r2SCAN meta-GGA run on cobalt triantimonide (CoSb3) in No. 204 finished: volume = 23 Å³ per atom [measured: volume = 23.69 Å³/atom (diffraction)]
HSEsol run on Pb2MnO4 in P-421c (remark: in its own antiferromagnetic order) finished: net magnetic moment = 0.0 μB per atom
r2SCAN meta-GGA run on xenotime YPO4 in I41/amd finished: theoretical band gap = 6.6 eV [measured: band gap = 8.1 eV]
r²SCAN0 run on zinc-blende aluminum phosphide in No. 216, on the r2SCAN structure finished: theoretical band gap = 3.1 eV [measured: band gap = 2.41 eV (zincblende, 300 K, indirect)]
HSE06 hybrid DFT run on Fe2(SeO3)3 in P63/m finished: lattice constant a = 8.045 Å, lattice constant c = 7.375 Å [measured: a = 7.872, c = 7.326 Å (single crystal, single-crystal X-ray diffraction)]
AFQMC run on rock-salt YN in Fm-3m, on the r2SCAN structure finished: cohesive energy = 6.51 eV per atom [measured: cohesive energy = 1197 kJ/mol (heats of formation)]
GGA-PBE run on In1 La4 S9 Sb1 in No. 92 finished: formation energy = -1.6 eV per atom
HSE06+D3 run on RbAg2SbS4 in P3221 finished: theoretical least direct gap = 2.00 eV
vdW-DF-cx run on 3C-aluminum nitride finished: theoretical least direct gap = 4.12 eV [measured: AlN (F-43m): smallest direct gap = 5.93 eV (film, spectroscopic ellipsometry)]
r²SCAN0 run on wurtzite-stannite Li2CdGeS4 finished: volume = 21 Å³ per atom [measured: volume = 21.10 Å³/atom (296 K, diffraction)]
r²SCAN+rVV10 run on alpha-MoSi2 in I4/mmm finished: lattice constant a = 3.196 Å, lattice constant c = 7.810 Å [measured: a = 3.206, c = 7.845 Å (C11b)]
HSE06+D3 run on barium tetratitanate (BaTi4O9) in No. 59 finished: lattice constant a = 3.753 Å, lattice constant b = 14.414 Å, lattice constant c = 6.249 Å [measured: a = 3.794, b = 14.527, c = 6.293 Å (on the paper's own axes)]